First-principles data

r²SCAN+rVV10 gives tetragonal ordered Cs$_{0.5}$Na$_{0.5}$MgSb in #99 a volume per atom of 33.9 Å^3/atom.
r2SCAN gives LiSH in Pmc21 a volume per atom of 15.7 Å^3/atom. In the lab, it shows a volume of 15.81 Å³/atom (diffraction).
r2SCAN gives trigonal Ni$_{2}$YCaP$_{2}$ in #164 a volume per atom of 17.2 Å^3/atom.
r²SCAN+rVV10 gives C16H6S6 in P21/c a volume per atom of 12.7 Å^3/atom.
r²SCAN+U predicts that monoclinic PuCsO$_{4}$ in #14 has a volume per atom of 18.4 Å^3/atom.
r2SCAN predicts that Sc2Ni17C3 in R-3m has a volume per atom of 11.1 Å^3/atom.
r²SCAN+rVV10 gives tetragonal Sr$_{8}$Sb$_{5}$At in #82 a volume per atom of 35.9 Å^3/atom.
r2SCAN predicts that orthorhombic SnCo$_{2}$La$_{2}$C in #71 has a volume per atom of 20.2 Å^3/atom.
r²SCAN+U gives orthorhombic Co$_{9}$Cu$_{3}$O$_{16}$ in #21 a volume per atom of 9.3 Å^3/atom.
r²SCAN+rVV10 gives monoclinic C$_{8}$H$_{7}$NO$_{2}$ in #4 a volume per atom of 9.1 Å^3/atom. Experiment gives it a volume of 9.86 Å³/atom (110 K, diffraction).
r2SCAN predicts that orthorhombic In$_{4}$Pt$_{2}$LaSr in #38 has a volume per atom of 24.1 Å^3/atom.
r2SCAN predicts that monoclinic Cs$_{3}$HS$_{2}$O$_{8}$ in #12 has a volume per atom of 18.1 Å^3/atom.